{"compound": "MnZn3", "space_group": "Pm-3m, no. 221", "method": "WC", "remark": "not the ground state", "magnetic moment [μ_B/atom]": 0.62}
{"compound": "CMnO3", "space_group": "R-3c, no. 167", "system": "on the lattice of ZnCO3", "method": "DFT (PBEsol)", "magnetic moment [μ_B/atom]": 1.00}
{"compound": "Ni2O15Sr5V3", "space_group": "P-3m1, no. 164", "method": "PBE+U", "magnetic moment [μ_B/atom]": 0.12}
{"compound": "BFe2TaZr3", "space_group": "Fd-3m, no. 227", "method": "DFT (PBE)", "magnetic moment [μ_B/atom]": 0.25}
{"compound": "CoFe2Si", "space_group": "P4/mmm, no. 123", "method": "DFT (PBE)", "magnetic moment [μ_B/atom]": 1.26, "measured": "CoFe2Si (F-43m): saturation moment per atom 1.22 μB (polycrystal, 5 K, SQUID magnetometry at 5 T)"}
{"compound": "Sr3Fe2O5Cl2", "space_group": "I4/mmm", "method": "DFT (PBE)", "magnetic moment [μ_B/atom]": 0.69}
{"compound": "CoCuPt2", "space_group": "I-4m2, no. 119", "method": "WC", "magnetic moment [μ_B/atom]": 0.59}
{"compound": "AuCoCuIn", "space_group": "F-43m, no. 216", "method": "DFT (r2SCAN)", "magnetic moment [μ_B/atom]": 0.41}
{"compound": "CaO6Ru2Sr", "space_group": "Imm2, no. 44", "method": "WC", "magnetic moment [μ_B/atom]": 0.36}
{"compound": "Nb4Se8V", "space_group": "P63/mmc, no. 194", "system": "at 2 GPa", "method": "DFT (PBEsol)", "magnetic moment [μ_B/atom]": 0.12}
{"compound": "AlFeO6Sb2", "space_group": "Pmm2, no. 25", "method": "DFT (PBEsol)", "remark": "not the ground state", "magnetic moment [μ_B/atom]": 0.50}
{"compound": "AgFe", "space_group": "R-3m, no. 166", "system": "-0.8% biaxial strain in the (10-10) plane", "method": "DFT (LDA)", "magnetic moment [μ_B/atom]": 1.37}